DFT results

Formula  Symmetry  Case  Method  Remark  Result  lab value
Ag2HgSiTe4  I-42m  -  PBE+D3  -  formation enthalpy -0.1 eV atom⁻¹  -
ScTaO4  P-1  +1.5% uniaxial strain along [100]  DFT (PBEsol)  -  a-axis lattice constant 5.050 Å; lattice parameter b 5.087 Å; c 5.181 Å; mass density 7.357 g cm⁻³; avg. NN distance r_NN 1.988 Å; shortest center-to-vertex distance in the Sc coordination polyhedron 2.073 Å  -
tetragonal Ca2NiWO6  I4/m  -  r2SCAN meta-GGA  -  mass density 6.035 g cm⁻³; avg. NN distance r_NN 2.029 Å; a-axis lattice constant 5.419 Å; c 7.847 Å; average of the 12 shortest interatomic distances from the Ca site 2.747 Å  -
C15 LaNi2  Fd-3m  -1% biaxial strain in the (110) plane  PET-OMat-S (machine-learned potential)  -  cell volume per atom 16 Å3/atom  unstrained LaNi2 (Fd-3m): volume = 16.80 Å³/atom (diffraction)
trigonal BeCd3S2Se2  P3m1  -  PET-OMAD-S (machine-learned potential)  -  cell volume per atom 24 Å3/atom  -
monoclinic ZnCd5Se5Te  Cm  -  PET-MAD-S 1.6 (machine-learned potential)  -  lowest optical-branch frequency at the BZ center (negative for an imaginary mode) 31.92 1/cm  -
tetragonal Mn2FeCo  P4/mmm  -  LDA (VWN)  -  magnetization M 1.7 μB per atom  -
berlinite (aluminum phosphate)  P3121  -2.4% biaxial strain in the (11-20) plane, other dimensions held  PBE0@PBE  -  calculated band-gap energy 8.7 eV  unstrained AlPO4 (phase not stated): optical gap = 8.1 eV
orthorhombic Ni3Cu  Pmmm  -  DFT (PBEsol)  -  magnetization M 0.4 μB per atom  -
MoSeTe  -  free-standing 2D crystal, +1.5% biaxial strain in its plane  rSCAN  -  calculated band-gap energy 0.2 eV  -
monoclinic Pb2ScTaS6  C2/m  +1% uniaxial strain along [100]  HSE06 hybrid DFT  -  calculated minimum direct energy gap 1.359 eV  -
orthorhombic Hf2CoNi3Si4  C222  +0.75% biaxial strain in the (001) plane  SevenNet-0 (machine-learned potential)  -  cell volume per atom 14 Å3/atom  -
Li2MnFeO4  P2  +1.5% uniaxial strain along [010]  LDA+U  -  maximum site-projected spin moment 3.757 μB  -
monoclinic Ag5AuSn2  Pm  -  DFT (PBEsol)  -  mass density 11.10 g cm⁻³; avg. NN distance r_NN 2.910 Å; a-axis lattice constant 5.109 Å; lattice parameter b 4.796 Å; c 5.947 Å; β (conventional cell) 90.04 deg  -
orthorhombic bismuth tantalate (BiTaO4)  Cmmm  -  optB88-vdW  -  calculated band-gap energy 1.8 eV  BiTaO4 (phase not stated): band gap = 2.7 eV
rhombohedral TaCrC2  R-3m  -  SevenNet-l3i5 (machine-learned potential)  -  bulk modulus 309 GPa  -
rhombohedral HfSiGe2  R3m  -  LDA+SOC  doubtful  average DOS within approximately ±0.2 eV of the Fermi level 0.316 states/eV per atom  -
trigonal Hg6SeS2Te3  P31m  -  DFT (PBEsol)  -  bulk modulus 47 GPa  -
Mo4Cr4CN7  P3m1  +2% biaxial strain in the (0001) plane, other dimensions held  DFT (PBE)  doubtful  avg. NN distance r_NN 2.106 Å; shortest center-to-vertex distance in the Cr coordination polyhedron 2.061 Å; maximum distance from Cr to its first-shell neighbors 2.092 Å  -
rhombohedral LiBiF4  R-3m  -  PET-MAD-S 1.6+D3(BJ) (machine-learned potential)  -  cell volume per atom 13 Å3/atom  LiBiF4 (I41/a): volume = 13.25 Å³/atom (diffraction)
tetragonal YPt2Si2  I4/mmm  -  r2SCAN+D3(BJ)-ATM  -  calculated band-gap energy 0.0 eV  YPt2Si2 (P4/nmm): band gap = 0 eV (a metal, no gap)
stannous chloride (SnCl2)  -  free-standing 2D crystal  SCAN  -  CBM depth below vacuum 4.3 eV  -
tetragonal RuAl2  I4/mmm  -  DFT (PBEsol)  -  cell volume per atom 14 Å3/atom  -
tetragonal strontium copper tellurate (Sr2CuTeO6)  I4/m  -  DFT (PBEsol)  -  a-axis lattice constant 5.410 Å; c 8.553 Å; mass density 6.135 g cm⁻³; avg. NN distance r_NN 2.079 Å  a = 5.431, c = 8.466 Å (diffraction)
CsCl-type cesium iodide  -  -  DFT (PBE)  -  cell volume per atom 51 Å3/atom  volume = 47.62 Å³/atom (diffraction)
monoclinic Zn2VAsO7  C2/m  -  HSE06 hybrid DFT  -  calculated band-gap energy 4.1 eV  -
cubic BaTiO3  Pm-3m  -  DFT (PBE)  -  cell volume per atom 13 Å3/atom  volume = 13.14 Å³/atom (298 K, diffraction)
TiCoCu2  P4mm  at 4.5 GPa  DFT (PBEsol)  -  DOS at the Fermi level 0.457 states/eV per atom  -
hexagonal MoReP2Cl2  P-6m2  -  PBE+D3(BJ)  -  cell volume per atom 16 Å3/atom  -
14H-silicon carbide  P3m1  +0.75% biaxial strain in the (10-10) plane  DFT (PBE)  -  cell volume per atom 11 Å3/atom  unstrained SiC (P3m1): volume = 10.35 Å³/atom (diffraction)
monoclinic InGaSe3  C2/m  -  DFT (PBEsol)  -  conduction-band effective mass 0.28 m₀  -
monoclinic Li4CrMnO6  C2/c  -  PBE+U  -  a-axis lattice constant 5.043 Å; lattice parameter b 8.616 Å; c 9.698 Å; β (conventional cell) 98.90 deg  -